Calculated properties

Crystal; Symmetry; Case; measured; Method; Remark; Maximum zone-center phonon frequency (no LO-TO splitting) [cm-1]
YScCTe; #164; -; -; PET-MAD-S 1.6 (machine-learned potential); without LO-TO splitting; 489
Rb₂MgZnF₆; #225; -; -; WC; without LO-TO splitting; 477
Pt₂Cu; #139; -; -; r²SCAN; without LO-TO splitting; 228
MgRuGa; Pmmm; -; -; SG4; without LO-TO splitting; 323
Ag₂Te₂Se; #12; [100]–[010] shear strain: +2.4%; -; r²SCAN; without LO-TO splitting; 187
HfZrTi2S8; P3m1; -2% uniaxial strain along [11-20]; -; MACE-MPA-0+D3(BJ) (machine-learned potential); without LO-TO splitting; 354
ZnBi₂ZrO₆; #146; -; -; r²SCAN+D3(BJ)-ATM; without LO-TO splitting; 679
CaCuP; #194; -; -; r²SCAN; without LO-TO splitting; 301
C15 TaCo₂; #227; -; -; r²SCAN; without LO-TO splitting; 381
Pd₅AuCu₂; #139; -; -; MACE-MPA-0 (machine-learned potential); without LO-TO splitting; 228
KY₂NbO₆; #12; lattice fixed to that of KLa₂NbO₆; -; r²SCAN; without LO-TO splitting; 757
Sr₂CdCl₆; #162; external pressure of 1.5 GPa; -; rVV10; without LO-TO splitting; 214
ScTi₂TaO₈; #119; -; -; r²SCAN; without LO-TO splitting; 947
vanadium pentoxide; #2; uniaxially strained by +2% along [100]; unstrained V2O5 (layered V2O5 (PDF 41-1426), Pmmn): highest zone-centre phonon = 996 cm⁻¹ (powder, operando Raman spectroscopy); PET-OMat-S+D3(BJ) (machine-learned potential); without LO-TO splitting; 988
zinc aluminum selenide; #121; +1% biaxial strain parallel to (110); -; PET-MAD-S 1.6+D3(BJ) (machine-learned potential); without LO-TO splitting; 413
Ta₄CoCuAl₄; #38; -; -; PBEsol; without LO-TO splitting; 356